compound & space group & system & theory & result & measured \\
\hline
F2 Mn1 O2 Sr2 & I4/mmm & with the lattice vectors of Sr$_{2}$CuO$_{2}$F$_{2}$ & MACE-MPA-0 (machine-learned potential) & lowest optical phonon frequency at Γ (imaginary shown as negative) 114.5 cm^-1 & - \\
cubic spinel ZnGa$_{2}$O$_{4}$ & - & -0.5% strain applied along the [111] axis & DFT-r2SCAN & lowest optical phonon frequency at Γ (imaginary shown as negative) 132.9 cm^-1; mean electronic dielectric constant ε$_{∞}$ 3.841; static refractive index n(0) averaged over directions 1.960; birefringence (n$_{e}$ − n$_{o}$) -0.005 & unstrained ZnGa2O4 (Fd-3m): electronic permittivity 3.78 (single crystal, infrared ellipsometry); unstrained ZnGa2O4 (spinel, Fd-3m): refractive index 1.948 (single crystal, at 600 nm, ellipsometry) \\
Mo2 Nb1 P4 Ta1 & Pmm2 & - & PET-OMAD-S (machine-learned potential) & lowest optical phonon frequency at Γ (imaginary shown as negative) 110.6 cm^-1 & - \\
β-Ti$_{3}$Au & - & - & DFT (LDA) & lowest optical phonon frequency at Γ (imaginary shown as negative) 108.3 cm^-1 & - \\